r2SCAN predicts that LiCa2Mg intermetallic in Fm-3m, #225 has a computed electronic band gap of 0.00 eV.
PET-OMAD-S (machine-learned potential) predicts that Cd5Se4Te in Imm2, #44 has a bulk modulus B_0 of 48 GPa.
Experimentally, ZnO (P63mc) at ambient pressure has a volume of 11.90 Å³/atom (293 K, diffraction). SevenNet-l3i5 (machine-learned potential) predicts that ZnO in P42/mnm (at 3 GPa) has a V/N of 12.7 Å³/atom.
PBEsol predicts that the gallium cadmium indium oxide GaCdInO4 in R3m, #160 (at 7.5 GPa) has a V/N of 12.2 Å³/atom.
PET-OMat-S (machine-learned potential) predicts that the tin zirconium nitride SnZr5N8 in F-43m, #216 has a VRH shear modulus G of 80.85 GPa, a Hill-averaged Young's modulus of 211.8 GPa, a C11 of 264.9 GPa, a C12 of 146.5 GPa, a C44 of 99.62 GPa and a Hill-averaged Poisson ratio of 0.310.
PET-OMAD-S+D3(BJ) (machine-learned potential) gives Sb4SSe2Te3 in Cm, #8 (-2% biaxial strain in the (001) plane) an E(ε) − E(0) of 3.432 meV per atom and an average in-plane stress (σ_xx + σ_yy)/2 (tensile > 0) of -1.036 GPa.
HSE06@PBE gives Na2H2SbCl in Pm, #6 (at 2 GPa) a computed electronic band gap of 1.04 eV.
PBEsol gives SiSn in Imm2, #44 (+1% uniaxial strain along [100]) a computed electronic band gap of 0.00 eV.
HSE06 predicts that the strontium europium oxide SrEu3O4 in Pm-3m, #221 (on the lattice of BaEu3O4) has a magnetization M of 2.62 μB per atom.
In the lab, CsCl (Pm-3m) shows a volume of 35.04 Å³/atom (diffraction). PBE predicts that alpha-CsCl has a V/N of 37.3 Å³/atom.
r2SCAN gives Ni2SbBr in P-6m2, #187 (remark: doubtful: it relaxed to a cell whose proportions differ from the given one's by over 8%) a near-Fermi-level density of states (DOS, window half-width ≈ 0.2 eV) of 0.566 states/eV per atom and an avg. Fermi velocity v_F of 3.808 10⁵ m/s.
PBEsol gives CdP4 in P41212 an enthalpy of formation of -0.08 eV atom⁻¹.
LDA predicts that Cs2CoAsI in Ima2, #46 has an enthalpy of formation of -0.54 eV atom⁻¹.
MACE-MPA-0 (machine-learned potential) gives HfTiO4 in I-4m2 (+1% uniaxial strain along [001]) a V/N of 13.1 Å³/atom.
PBE+D3(BJ) predicts that SbNbS4 in I-4, #82 has a m_e* of 0.99 m₀.
SevenNet-0 (machine-learned potential) gives the gallium aluminum nitride GaAl5N6 in P3m1, #156 a V/N of 10.8 Å³/atom.